Computed values

## 3R-MoSe<sub>2</sub>, -3% strain along the [11-20] axis, no transverse cell relaxation
LDA results
remark: without LO-TO splitting
highest zone-center phonon: 352 cm⁻¹
observed: MoSe2 (monolayer, P63/mmc): highest zone-centre phonon 355.1 cm⁻¹ (monolayer, 4 K, near-resonant Raman)

## Ge<sub>7</sub>C in Amm2, +1.6% biaxial (001) strain at constant perpendicular cell length
PET-MAD-S 1.6 (machine-learned potential) results
lowest optical phonon at the zone centre (negative if imaginary): 65.89 cm⁻¹

## ScTiIrGa in P4mm
LDA results
density of states within about 0.2 eV of the Fermi level: 0.903 states/eV per atom
mean Fermi velocity: 2.258 10⁵ m/s

## GaTlSSe in C2/m, +3% uniaxial strain parallel to [100]
r2SCAN+rVV10 results
remark: without LO-TO splitting
highest zone-center phonon: 298 cm⁻¹

## Hf<sub>3</sub>SnCGe<sub>3</sub> in P3m1, lattice fixed to that of SnPb<sub>3</sub>CGe<sub>3</sub>
PET-OMAD-S (machine-learned potential) results
remark: without LO-TO splitting
highest zone-center phonon: 604 cm⁻¹

## Ge<sub>2</sub>Si in P3m1
r2SCAN results
calculated smallest direct gap: 1.037 eV

## RbBC in P6<sub>3</sub>/mmc
LDA results
lowest optical phonon at the zone centre (negative if imaginary): 65.02 cm⁻¹

## HfSrF<sub>6</sub> in R-3m
DD-r2SCANH results
calculated band gap: 12.21 eV

## MgGa2GeN4 in I-42m, -1% uniaxial strain along [001]
PBEsol results
remark: without LO-TO splitting
highest zone-center phonon: 710 cm⁻¹

## TlCdCsCl<sub>6</sub> in P312
PBEsol results
lowest optical phonon at the zone centre (negative if imaginary): 41.23 cm⁻¹

## InAgCdCa in F-43m
r2SCAN+SOC results
formation energy: -0.32 eV per atom

## TaTi<sub>2</sub>Mg in Cmmm
PET-MAD-S 1.6 (machine-learned potential) results
remark: doubtful: it relaxed to a cell whose proportions differ from the given one's by over 8%; without LO-TO splitting
highest zone-center phonon: 239 cm⁻¹

## Mo<sub>3</sub>CrZrTa in R3m
HSE06 results
elastic constant C44: 66.41 GPa
Poisson's ratio (Hill average): 0.352
longitudinal speed of sound in a polycrystal: 5.704 km/s
transverse speed of sound in a polycrystal: 2.724 km/s
elastic Debye temperature: 357.6 K

## Mg<sub>5</sub>Cd<sub>2</sub>O<sub>7</sub> in R3m
MACE-MPA-0+D3(BJ) (machine-learned potential) results
lowest optical phonon at the zone centre (negative if imaginary): 34.14 cm⁻¹

## GaIn<sub>2</sub>P<sub>3</sub> in P3m1, biaxially strained by -0.75% in the (0001) plane
vdW-DF2 results
calculated band gap: 0.00 eV

## AgCa<sub>2</sub>O<sub>6</sub>I in R3
PBEsol results
elastic constant C33: 39.28 GPa
elastic constant C44: 22.16 GPa
Poisson's ratio (Hill average): 0.301
longitudinal speed of sound in a polycrystal: 4.381 km/s
transverse speed of sound in a polycrystal: 2.339 km/s
elastic Debye temperature: 319.7 K